DFT results

| Formula | Space group | System | experimental value | Functional | Remark | Result |
|---|---|---|---|---|---|---|
| Pt3In2 | P63/mmc | +1.8% shear strain between [0001] and [11-20] | unstrained Pt3In2 (P63/mmc): band gap = 0 eV (a metal, no gap) | DFT-PBEsol | - | calculated band gap 0.00 eV |
| NaGeBiTe3 | P3m1 | +2% uniaxial strain along [0001], other dimensions held | - | DFT-PBEsol | - | mean electron mass 0.15 m_e |
| ordered Mn2FeGe0.5Si0.5 | P-4m2, #115 | - | - | MACE-MPA-0 (machine-learned potential) | - | bulk modulus 147 GPa |
| Ti6O | P-31m, #162 | -3.6% biaxial strain parallel to (11-20), zero out-of-plane strain | - | hybrid DFT (HSE06) | - | calculated band gap 0.00 eV |
| ordered Hf0.25Zr0.25Ti0.5SSe | C2/m, #12 | under 2 GPa | - | rVV10 | - | volume 21.6 Å³/atom |
| As8S9 | R-3m | - | - | r²SCAN+D3(BJ) | - | energy of formation -0.11 eV/atom |
| ordered MnHgS0.5Te1.5 | R3m, #160 | - | - | hybrid DFT (HSE06) | not the ground state | largest spin moment on one atom 4.507 μB |
| In5GaSb5As | P3m1 | +0.75% biaxial strain in the (0001) plane | - | N12 | - | volume 33.0 Å³/atom |
| TiZrPtS6 | P3m1, #156 | under 3 GPa | - | r²SCAN+D3(BJ) | doubtful: the gap is so narrow that the bands may be crossed or inverted | calculated band gap 0.08 eV |
| ordered Sn0.5Si0.5O2 | F-43m, #216 | - | - | hybrid DFT (HSE06) | - | calculated band gap 5.00 eV |
| In3Ga2SbAs4 | Cm | - | - | DFT (r2SCAN) | - | mean distance from the Sb site to its 4 nearest neighbours 2.742 Å |
| Sc2PtCu2 | I4/mmm, #139 | -2.4% axial strain along [110] at fixed cross-section | - | vdW-DF-C09 | - | density of states within about 0.2 eV of the Fermi level 0.383 states/eV per atom |
| Sb4Te3 | R-3m, #166 | - | - | MS-B86bl | - | volume 31.5 Å³/atom |
| zinc blende aluminum nitride | - | under 6 GPa | - | vdW-DF-cx | doubtful | hole mass (harmonic mean over directions) 0.684 m_e |
| CoPt2Pd5 | I4/mmm, #139 | FM state | - | DFT (r2SCAN) | - | net moment 0.57 μB/atom |
| La3Ag3Sb4 | I-43d, #220 | - | - | DFT (r2SCAN) | - | density 7.619 g/cm³; mean distance to the nearest neighbour 2.936 Å; lattice constant a 10.23 Å; mean distance from the Ag site to its 8 nearest neighbours 2.992 Å |